beta-WB in Cmcm (+1.6% uniaxial strain along [010]) was studied in DFT (PBEsol), where its theoretical band gap equals 0.0 eV. In experiments on unstrained WB (Cmcm), the band gap is 0 eV (a metal, no gap).
Within hybrid DFT (HSE06), the barium titanium aluminum oxide BaTi2AlO6 in Cm, No. 8 (+2% uniaxial strain parallel to [001]) is found to have a theoretical band gap of 1.8 eV.